Within PBE0@PBE, tetragonal Ba1 Hf2 O6 Sr1 (P4/mmm) (under biaxial strain of -0.8% in the (110) plane) is found to have a calculated minimum vertical band gap of 6.330 eV.
Experimentally, Al1 H1 O2 (boehmite, orthorhombic, Cmc21) has a highest zone-centre phonon of 3290 cm⁻¹ (powder, 300 K, FTIR). Within PBEsol, orthorhombic Al1 H1 O2 (Pmn2$_{1}$) (remark: without LO-TO splitting) is found to have a highest Γ-point phonon frequency of 1977 cm⁻¹.
Within PBEsol, tetragonal La1 Li1 O7 V2 (I$\bar{4}$m2) (+3% uniaxial deformation along [110]) (remark: doubtful: the gap is so narrow that the bands may be inverted) is found to have an average electron effective mass of 0.36 m₀.
tetragonal Ba3 O9 Ti1 Zr2 (P4/mmm) (+1% uniaxial deformation along [110]) was studied in HSE06, where its calculated E$_{g}$ equals 3.24 eV.
Within PBEsol, orthorhombic Ge1 Hf1 O4 (Cmmm) is found to have a polycrystalline transverse sound velocity of 3.740 km s⁻¹ and a Θ$_{D}$ (elastic) of 558.0 K.
Within PBEsol, AlTaO4 (Pbcn) (-0.5% biaxial strain in the (010) plane) is found to have an E$_{strained}$ − E$_{unstrained}$ of 0.807 meV per atom and an average in-plane stress (σ$_{xx}$ + σ$_{yy}$)/2 (tensile > 0) of -2.256 GPa.
Within r2SCAN, Pb5SnSe6 (P2/m) is found to have a calculated minimum vertical band gap of 0.306 eV.
cubic Cu3 Si1 (Pm$\bar{3}$m) (cell parameters taken from PtCu$_{3}$) was studied in LDA, where its DOS near E$_{F}$ (about ±0.2 eV) equals 0.288 states/eV per atom.
monoclinic S3 Se5 W4 (Pm) (+2.4% [010]/[001] shear strain) was studied in r2SCANh, where its calculated E$_{g}$ equals 1.39 eV.
trigonal C5 Ge1 (P3m1) was studied in PBEsol, where its lowest zone-centre optic mode frequency (negative when imaginary) equals 225.6 cm⁻¹, its mean electronic dielectric constant ε$_{∞}$ equals 7.368, its zero-frequency electronic refractive index (directional average) equals 2.715 and its extraordinary minus ordinary refractive index equals 0.025.
A two-dimensional crystal of Hf1 Se4 Ta1 (strained -2% along both in-plane axes) was studied in LDA, where its calculated E$_{g}$ equals 0.00 eV.
monoclinic N3 Na3 W1 (Cc) (under biaxial strain of +1.5% in the (010) plane) was studied in PBE, where its longest Na–X distance (X = first-shell neighbor) equals 2.946 Å and its lattice strain Δd/d$_{0}$ of the (010) planes equals -1.438 %.